DFT results

ZnAl3GeN5 (P1) was studied in r²SCAN, where its calculated minimum direct band gap equals 3.75 eV. Within r²SCAN, Ba2WO5 (P4mm) is found to have a volumetric mass density of 6.27 g/cm3, a decomposition energy (negative if stable) of 95 meV per atom and an energy of cohesion of 6.14 eV atom⁻¹. Within Boltzmann equation in PET-MAD, on a structure that the potential relaxed and DFT didn't, ZnAl3As3Se (R3m) (temperature: 300) is found to have a MLIP-BTE ⟨κ_lat⟩ at room temperature of 19.32 W/mK, a κ_ph at room temperature along the most thermally conductive direction, from the BTE using a machine learning potential (MLP) of 20.12 W/mK, a lowest directional lattice thermal conductivity at room temperature from the Boltzmann transport equation with a machine-learning interatomic potential of 17.72 W/mK, a MLIP-based Boltzmann-transport lattice thermal conductivity anisotropy (highest/lowest direction) at room temperature of 1.14, a direction-averaged LTC in the isotopically pure limit at room temperature (MLP-based phonon BTE) of 19.77 W/mK and a mean relative phonon linewidth at room temperature (BTE, machine-learning potential) of 0.66 %. Within Boltzmann equation in PET-MAD, on a structure that the potential relaxed and DFT didn't, NaYMg2S4 (P-3m1) (temperature: 300) is found to have a relative coherence contribution to the lattice thermal conductivity at room temperature (BTE, machine-learned potential) of 2.00 %, a proportion of heat-carrying phonon scattering due to 4-phonon interactions at room temperature (Peierls-Boltzmann equation, machine-learning force field) of 11.0 %, a phonon MFP at 50% of cumulative κ_L at room temperature from the Boltzmann transport equation with an MLIP of 26.2 nm, a lattice thermal conductivity along the a axis at room temperature from the Boltzmann transport equation with a machine learning interatomic potential of 9.63 W/mK, a BTE-calculated LTC along the b axis at room temperature using a machine-learning force field (MLFF) of 9.63 W/mK and a lattice thermal conductivity along the c axis at room temperature (BTE, MLIP) of 2.70 W/mK. The (0 0 1) surface of MgAlB4 (Immm) was studied in r²SCAN, where its γ_surf equals 1.82 J m⁻². The (2-1-13) surface of Hf3TeSe5 (P31m) was studied in r2SCAN+rVV10, where its γ_surf equals 0.50 J m⁻². Within r²SCAN, Ca2Zr3O8 (C2/m) is found to have an E_form of -3.57 eV atom⁻¹. Within r²SCAN, rock-salt LuTe (Fm-3m) is found to have a difference in reflectivity between polarization directions at a wavelength of 633 nm of 0 points. Sn2Sb (I41/amd) was studied in r2SCAN+rVV10, from the Fermi surface, where its average plasma frequency ω_p equals 7.28 eV. The (102) surface of V2Mo (I4/mmm) was studied in r²SCAN, where its WF equals 4.42 eV. HfZr3Cu4 (P4mm) was studied in r²SCAN, where its shear modulus of elasticity equals 51.5 GPa and its elastic modulus equals 136 GPa. Within r²SCAN, calcite LuBO3 (R-3c) is found to have an average volume per atom of 11.3 Å³/atom. Experimentally, LuBO3 (R-3c) has a volume of 11.31 Å³/atom (diffraction). SbS2 (C2/m) was studied in AMSET without the carriers' screening of phonons (r2SCAN's bands fitted to HSE06's, with spin-orbit coupling), where its AMSET electron drift mobility at T = 900 K equals 7 cm²/(V s), its AMSET power factor at 900 K and optimal electron doping equals 6.5 μW/(cm K²), its Seebeck coefficient calculated with AMSET at 900 K and an electron concentration of 10¹⁹ cm⁻³ equals -435 uV/K, its peak n-type ZT at 900 K with an assumed lattice thermal conductivity equals 0.48, its AMSET-calculated n-type mobility at 900 K along the axis with the second-highest mobility equals 5 cm²/(V s) and its intrinsic electron–polar-phonon scattering rate at 900 K equals 383.2 per ps. Pd4CuH2 (C2/m) was studied in r²SCAN, where its shear modulus of elasticity equals 38 GPa and its elastic modulus equals 106 GPa. Within r2SCAN, static, by perturbation theory, MgTiSb2F12 (P3) is found to have a powder-averaged static SHG coefficient of 1.25 pm/V and a largest static nonlinear optical coefficient d for parallel polarisations of 1.74 pm/V. Within r²SCAN, NaTaW2Si6N12 (P63/mcm) is found to have an E_form of -1.15 eV atom⁻¹.